Simulation summary

PBEsol predicts that SnCuPtSc in F-43m has a lowest optical phonon at the zone centre (negative if imaginary) of 82.42 cm⁻¹.

HSE06+D3 predicts that C16H4Br4N4 in P-1 (+3.6% biaxial strain in the (100) plane, other dimensions held) has a theoretical smallest direct gap of 2.443 eV, a hole mass (harmonic mean over directions) of 1.989 m_e, an energy relative to the unstrained cell of 2.047 meV/atom and a mean in-plane stress, positive in tension of 0.661 GPa.

r2SCAN predicts that Ta2Se3 in P21/m (under biaxial strain of +1.5% in the (001) plane) has a lattice constant a of 6.710 Å, a lattice constant b of 3.477 Å, a lattice constant c of 9.223 Å, a density of 9.579 g/cm³, a mean distance to the nearest neighbour of 2.577 Å and a shortest distance from Se to its first shell of neighbours of 2.519 Å. Experiment gives Ta2Se3 (P21/m) a = 6.495, b = 3.408, c = 9.206 Å (cell quoted from ICSD 42982, on the paper's own axes). Experiment gives unstrained Ta2Se3 (Mo2S3 type, P21/m) a density of 10.04 g/cm³ (X-ray density, X-ray diffraction).

r2SCAN predicts that NbW5Ta in Fmm2 has an energy of formation of -0.06 eV/atom.

PBEsol gives Ni3Pt2CoFe2 in Pmmm (-2.25% uniaxial deformation along [100], cell otherwise fixed) a mean distance to the nearest neighbour of 2.521 Å, a shortest distance from Pt to its first shell of neighbours of 2.521 Å and a longest distance from Pt to its first shell of neighbours of 2.583 Å.

PBEsol gives GaFeMn6N2 in Fm-3m a net moment of 0.04 μB/atom.

r2SCAN gives InAl2 in P-3m1 (-3% biaxial strain in the (0001) plane, other dimensions held) (remark: without LO-TO splitting) a top optical phonon of 287 cm-1.

TASK predicts that SnMgLi2Te4 in I-4 has a mean electron mass of 0.68 m_e.

optB88-vdW predicts that Sn2Rh3Ca in P6/mmm (using the CaRh3Ge2 cell parameters) (remark: doubtful) has a density of states within about 0.2 eV of the Fermi level of 0.256 states/eV per atom.

LDA+U predicts that VOF2 in Imm2 (spiral magnetic structure, 90° turn angle) has a largest spin moment on one atom of 0.764 μB and an energy relative to the parallel start of -0.131 meV per V atom.

r2SCAN+D3(BJ) gives C3H9In in P42/n (3 GPa) a volume of 8.2 Å³/atom. Experimentally, C3H9In (P42/n) at ambient pressure has a volume of 10.27 Å³/atom (100 K, diffraction).

PBEsol predicts that FeNb4Ta3 in P4/mmm (antiferromagnetic order between adjacent (110) planes) (remark: doubtful: differences from other cells or methods may come from unequal k-meshes, smearings or other settings) has a density of 12.12 g/cm³ and a mean distance to the nearest neighbour of 2.763 Å.

PBEsol gives VNi6Si in P4/mmm (+0.8% uniaxial strain along [100]) a volume of 10.6 Å³/atom.

rev-vdW-DF2 gives CdPb3Se4 in Amm2 (1 GPa) a theoretical band gap of 0.34 eV.

PBEsol+D3(BJ) gives GaInZnSe3Te in P1 (under uniaxial strain of -2.4% in the [100] direction) a theoretical band gap of 1.09 eV.

r2SCAN gives Ga2Ag2STe3 in P1 (ordering with P1 symmetry, 58% of pairs unlike) a theoretical band gap of 0.00 eV.